DFT results

monoclinic Ag2ZnGeSe3S (space group Cm); HSE06; electron effective mass: 0.13 m_e
rhombohedral Sn2HfSiO6 (space group R3), ε_biax = -1% in the (0001) plane; sX-LDA; computed Eg^dir: 3.759 eV; ΔE vs. the undeformed cell: 2.827 meV/atom; average in-plane stress (tensile positive): -3.004 GPa
LiAsSe2 (space group R3m); PBEsol; formation energy from the elements: -0.52 eV atom⁻¹
orthorhombic TiSi3C4 (space group Amm2), ε_biax = -1% in the (001) plane; mBEEF; ΔE vs. the undeformed cell: 2.615 meV/atom; average in-plane stress (tensile positive): -3.719 GPa
tetragonal Li2LaAlO4 (space group I-42m), ε_biax = +2.4% in the (110) plane; HSE06; computed Eg^dir: 6.596 eV
trigonal YScZn2Ga2 (space group P-3m1); PBEsol; basal-plane resistivity scaling figure of merit (ρ0λ): 12.46 10⁻¹⁶ Ω m²; ρλ along the c-axis: 25.07 10⁻¹⁶ Ω m²; Hill-averaged Poisson ratio: 0.206; isotropic aggregate VP: 5.285 km/s; vt (polycrystal): 3.214 km/s; elastic Debye temperature θD: 402.2 K
orthorhombic ordered Ta0.5Nb0.5 (space group Cmmm); N12-SX; computed bandgap energy: 0.00 eV
tetragonal TaPt6Al (space group P4/mmm); MACE-MPA-0 (machine-learned potential); elastic constant C44: 104.7 GPa; Hill-averaged Poisson ratio: 0.337; isotropic aggregate VP: 4.536 km/s; vt (polycrystal): 2.248 km/s; elastic Debye temperature θD: 301.7 K
ZrIr5P (space group P4/mmm); vdW-DF3-opt2; D(E) averaged from about 0.2 eV below to about 0.2 eV above EF: 0.489 states/eV per atom
cubic ZnTe, +4.5% shear deformation between [001] and [110]; LDA (remark: doubtful); εs: 11.4; vs experiment: unstrained ZnTe (zincblende, F-43m): static permittivity = 10.4
monoclinic ordered Cs0.2K0.4Na0.4H (space group C2/m); r2SCAN; harmonic mean of the directional hole effective masses: 1.587 m_e; highest phonon frequency at q = 0 for the cell used in the calculation: 801.9 1/cm; ΔH_mix relative to CsK4H5 (C2/m) and CsNa4H5 (C2/m): 25.06 meV/atom
monoclinic Ir2Ag5 (space group C2/m); BLYP; volume: 17.9 A^3/atom
monoclinic BaSr2NiS3O (space group C2/c); HSE06; volume: 24.9 A^3/atom
tetragonal ordered ZrCuGe0.5Si0.5Sb (space group P-4m2); MN12-SX; computed bandgap energy: 0.00 eV
PtGeSe (space group Pca21); r2SCAN; volume: 18.6 A^3/atom; vs experiment: volume = 18.24 Å³/atom (diffraction)
CsRb2InBr4 (space group P2/m); vdW-DF-cx; formation energy from the elements: -1.68 eV atom⁻¹
orthorhombic ordered Cs0.5Rb0.5PbBr3 (space group Pmn21); r2SCAN; harmonic mean of the directional hole effective masses: 1.514 m_e; highest phonon frequency at q = 0 for the cell used in the calculation: 149.7 1/cm; ΔH_mix relative to CsPbBr3 (Pnma) and RbPbBr3 (Pnma): 0.234 meV/atom
NiAu8 (space group I4/mmm); r2SCAN+rVV10; D(E) averaged from about 0.2 eV below to about 0.2 eV above EF: 0.356 states/eV per atom
orthorhombic Mn2CoB2 (space group Cmmm); r2SCAN; cell length a: 2.936 Å; b lattice parameter: 10.55 Å; unit cell dimension c: 2.960 Å; density ρ: 6.895 g/cm³; nearest-neighbor distance averaged over all atoms: 2.014 Å
rhombohedral ordered Zn0.5Mg0.5 (space group R-3m); BEEF-vdW; volume: 19.5 A^3/atom
hexagonal MnAu5 (space group P-62m), under 6 GPa pressure; HSE06; volume: 16.7 A^3/atom
hexagonal Ti4Ga3 (space group P6/mmm); r2SCAN (remark: without LO-TO splitting); highest optical phonon frequency at Γ: 333 1/cm
monoclinic B4AsP3 (space group Cm); optB86b-vdW; volume: 12.2 A^3/atom
InBrI2 (space group P-1); rVV10; volume: 41.3 A^3/atom